Calculated properties

Calculations on FePd₄Si₂ (space group R3̄m, no. 166) (same cell size and shape as FeRh₄Si₂) with PBEsol+DMFT yield a calculated energy band gap of 0.00 eV.
With LDA, we obtain for stannite Ag₂CoSnS₄ a calculated energy band gap of 0.00 eV.
Calculations on ZrTiNi₄Te₆ (space group Pm, no. 6) with optB88-vdW yield a calculated energy band gap of 0.00 eV.
With HSE06, we obtain for Sr₂SnH₈ (space group C2/m, no. 12) a calculated energy band gap of 3.18 eV.
With HSE06, we obtain for RhAg₃Cu₄ (space group P2/m, no. 10) (+0.8% (001) biaxial strain) a calculated energy band gap of 0.00 eV.
With optB88-vdW, we obtain for Au₅Sn (space group R32, no. 155) (-1.5% (0001) biaxial strain) a calculated energy band gap of 0.00 eV. Measurements on unstrained Au5Sn (R32) find a band gap of 0 eV (a metal, no gap).
Calculations on Y₃Pt₂AuIn₃ (space group P6̄2m, no. 189) with HSE06 yield a calculated energy band gap of 0.00 eV.
Calculations on tin dioxide (space group C2/m, no. 12) with evGW0@PBEsol yield a calculated energy band gap of 3.03 eV. Measurements on SnO2 (tetragonal, P42/mnm) find a band gap of 3.6 eV.
With PBEsol+DMFT, we obtain for Fe₅SnAl₄ (space group P4/mmm, no. 123) (same cell size and shape as Fe₅GaAl₄) a calculated energy band gap of 0.00 eV.
Calculations on 15R-zinc sulfide with LDA yield a calculated energy band gap of 1.92 eV. As measured, ZnS (zincblende, F-43m) has a band gap of 3.54 eV (300 K, direct).
With r²SCANh, we obtain for AuInS2 (space group P42/m) (+0.5% biaxial strain in the (001) plane) a calculated energy band gap of 3.69 eV.
Calculations on Cs3H2F (space group Fmmm) with M06-SX yield a calculated energy band gap of 3.62 eV.
Calculations on GeCO₄ (space group I4̄, no. 82) with HSE06 yield a calculated energy band gap of 6.93 eV.
Calculations on La4In5Te13 (space group Pbam) with M06-SX yield a calculated energy band gap of 0.00 eV.
With r²SCANh, we obtain for nitrogen (space group P1̄, no. 2) a calculated energy band gap of 8.40 eV. In experiments on N2 (Pa-3), the optical gap is 8.5 eV (film, 6 K, VUV absorption).
With PBEsol, we obtain for TaW7 (space group P4/mmm) (+1% biaxial strain in the (100) plane) a calculated energy band gap of 0.00 eV.
Calculations on CaFeSb2 (space group P4/nmm) (at 3 GPa) with r2SCAN yield a calculated energy band gap of 0.00 eV.
Calculations on sodium ferrite (space group P2/c, no. 13) with PBEsol (remark: doubtful: the gap is so narrow that the bands may be crossed or inverted) yield a calculated energy band gap of 0.14 eV.
Calculations on TaWNb₂S₈ (space group P3m1, no. 156) with r2SCAN yield a calculated energy band gap of 0.00 eV.
Calculations on SrCaY₄O₈ (space group F4̄3m, no. 216) (biaxially strained by -2.4% in the (001) plane, cell otherwise fixed) with r2SCAN yield a calculated energy band gap of 4.73 eV.
With PBEsol, we obtain for Ag₂Sb₂MnTe₆ (space group C2/m, no. 12) a calculated energy band gap of 0.00 eV.
With r2SCAN, we obtain for Cu₂AlBS₄ (space group Fmm2, no. 42) a calculated energy band gap of 1.87 eV.
Calculations on Ti2Pt3 (space group Cmcm) with PBEsol+DMFT yield a calculated energy band gap of 0.00 eV.
With evGW@r²SCAN, we obtain for MgHgZn4Te6 (space group P3m1) a calculated energy band gap of 1.71 eV.